DFT results

compound	symmetry	system	theory	remark	result	observed
norsethite barium magnesium carbonate	R-3c, rhombohedral	conduction electrons	r2SCAN + spin-orbit coupling	-	Seebeck coefficient at 900 K (doping 1e+18 per cm³) -678 μV/K; Seebeck coefficient at 900 K (doping 1e+19 per cm³) -480 μV/K; Seebeck coefficient at 900 K (doping 1e+20 per cm³) -287 μV/K; Seebeck coefficient at 900 K (doping 1e+21 per cm³) -119 μV/K	-
Ba2Mn(BO3)2	R-3m, rhombohedral	-	r2SCAN+U and HSE06	-	electronic permittivity 3.33; ionic permittivity 9.59; refractive index 1.82; birefringence 0.118; reflectance below the gap 0.085; electronic polarisability 14.9 Å³ per formula unit	-
ZnInAlS4	I-4, tetragonal	-	r2SCAN meta-GGA	-	static dielectric constant 8.3	-
HgCdTe2	I-42d, tetragonal	-	r2SCAN+rVV10 and r2SCAN	-	largest shear thickness coupling k2 0.2 %; largest clamped film e31f 0.09 C/m²; largest harvesting figure 0.1 GPa	-
Ca10(O2)(PO4)6	P-3, trigonal	-	r2SCAN meta-GGA	-	vibrational free energy (50 K) 82 meV/atom; vibrational free energy (100 K) 81 meV/atom; vibrational free energy (200 K) 73 meV/atom; vibrational free energy (298 K) 57 meV/atom; vibrational free energy (600 K) -22 meV/atom; vibrational free energy (1000 K) -181 meV/atom	-
chromium antimony triselenide (CrSbSe3)	P21/m, monoclinic	at 600 K	r2SCAN+rVV10	-	lattice thermal conductivity 2.4 W/(m K); isotopically pure lattice thermal conductivity 2.5 W/(m K); lattice thermal conductivity in 100 nm grains 1.7 W/(m K); lattice thermal diffusivity 1.4 mm²/s; isochoric heat capacity 1.69 MJ/(m³ K); heat capacity weighted anharmonic linewidth percent of frequency 2.5	-
NaDyNiWO6	P21, monoclinic	at 600 K	r2SCAN+U	-	median free path (heat carriers) 24 nm; median speed (heat carriers) 2.8 km/s; median lifetime (heat carriers) 7.6 ps	-
CuGaS2	Pmn21	at 300 K	r2SCAN meta-GGA	-	lattice thermal conductivity 5.4 W/(m K); isotopically pure lattice thermal conductivity 5.5 W/(m K); lattice thermal conductivity in 100 nm grains 2.7 W/(m K); lattice thermal diffusivity 2.7 mm²/s; isochoric heat capacity 1.99 MJ/(m³ K); heat capacity weighted anharmonic linewidth percent of frequency 3.6	CuGaS2 (I-42d): thermal conductivity = 9.3 W/(m K) (295 K)
Lu2MnS4	Fd-3m	-	r2SCAN meta-GGA	-	net magnetic moment 0.00 μB per atom	-
Cs2NaScP2	Ibam, orthorhombic	-	r2SCAN+rVV10	-	rms displacement at 298 K (Sc, a) 0.099 Å; rms displacement at 298 K (Sc, b) 0.113 Å; rms displacement at 298 K (Sc, c) 0.090 Å; rms displacement at 298 K (P, a) 0.111 Å; rms displacement at 298 K (P, b) 0.123 Å; rms displacement at 298 K (P, c) 0.104 Å	-
VSiAs	P4/nmm	-	r2SCAN meta-GGA	-	resistivity rise at 300 K 0.40 % per K; resistivity at 77 K 2.9 μΩ cm; resistivity of 8nm wire along best of three axes at 300 K 76 μΩ cm; current weighted mean free path at 300 K 19 nm; Drude lifetime at 300 K 46 fs; electronic thermal conductivity by Wiedemann Franz at 300 K 26 W/(m K)	-
barium hexafluorostannate (BaSnF6)	R-3, rhombohedral	conduction electrons	r2SCAN + spin-orbit coupling	-	Seebeck coefficient at 900 K (doping 1e+18 per cm³) -582 μV/K; Seebeck coefficient at 900 K (doping 1e+19 per cm³) -384 μV/K; Seebeck coefficient at 900 K (doping 1e+20 per cm³) -196 μV/K; Seebeck coefficient at 900 K (doping 1e+21 per cm³) -60 μV/K	-
MgFeCrO4	Imma, orthorhombic	at 600 K	r2SCAN+U	-	lattice thermal conductivity within one 100 nm grain (a) 7.8 W/(m K); lattice thermal conductivity within one 100 nm grain (b) 8.6 W/(m K); lattice thermal conductivity within one 100 nm grain (c) 7.2 W/(m K)	-
BaLaBS4	P21/m, monoclinic	-	r2SCAN meta-GGA	-	formation energy -1.84 eV per atom	-
Ag2In2GeO6	C2/m, monoclinic	at 300 K	r2SCAN meta-GGA	-	frequency below which heat is carried (50%) 56 cm-1; frequency below which heat is carried (90%) 189 cm-1	-
MgSc2HfO6	R3, rhombohedral	-	r2SCAN meta-GGA	signs depend on the cell's orientation	piezoelectric stress coefficient (e11) 0.08 C/m²; piezoelectric stress coefficient (e14) 0.21 C/m²; piezoelectric stress coefficient (e15) -0.04 C/m²; piezoelectric stress coefficient (e22) 0.04 C/m²; piezoelectric stress coefficient (e31) -0.17 C/m²; piezoelectric stress coefficient (e33) -0.27 C/m²	-
calcium silicon nitride (CaSiN2)	I-42d, tetragonal	-	r2SCAN meta-GGA	-	largest shear thickness coupling k2 19.3 %; largest clamped film e31f 2.73 C/m²; largest harvesting figure 46.4 GPa	-
AgMg2GaTe4	I-42m, tetragonal	-	r2SCAN meta-GGA	-	powder d 32.4 pm/V; largest d with pump and harmonic polarised alike 44.3 pm/V; Miller ratio 0.170 pm/V	-
grumiplucite (Bi2HgS4)	C2/m	at 300 K	r2SCAN+rVV10	-	lattice thermal conductivity within one 100 nm grain (a) 0.75 W/(m K); lattice thermal conductivity within one 100 nm grain (b) 2.0 W/(m K); lattice thermal conductivity within one 100 nm grain (c) 0.87 W/(m K)	-
CaMnRuO6	P312	at 300 K	r2SCAN+U	metallic, and in good metals electrons carry most of the heat; the lattice part leaves out scattering by electrons, so may be too high	lattice thermal conductivity (a) 6.3 W/(m K); lattice thermal conductivity (b) 6.3 W/(m K); lattice thermal conductivity (c) 3.1 W/(m K)	-
Sc8Te	P-62m	-	r2SCAN meta-GGA	-	plasma energy (a) 1.2 eV; plasma energy (c) 3.8 eV	-
Cu2AlBS4	I-4, tetragonal	at 300 K	r2SCAN meta-GGA	-	median free path (heat carriers) 180 nm; median speed (heat carriers) 3.3 km/s; median lifetime (heat carriers) 52 ps	-
beta-Si3N4	P63/m	holes	PBEsol on HSE06 bands	The power factor isn't converged with the carriers' mesh of wavevectors	conductivity mass at 300 K (a) 0.87 m_e; conductivity mass at 300 K (c) 1.7 m_e	-
SrCa(O2)2	C2, monoclinic	hole carriers	HSE06 + spin-orbit coupling	-	highest power factor over relaxation time (with a coefficient of at least 100 microvolt per K, 300 K) 6.6 ×10¹⁰ W/(m K² s)	-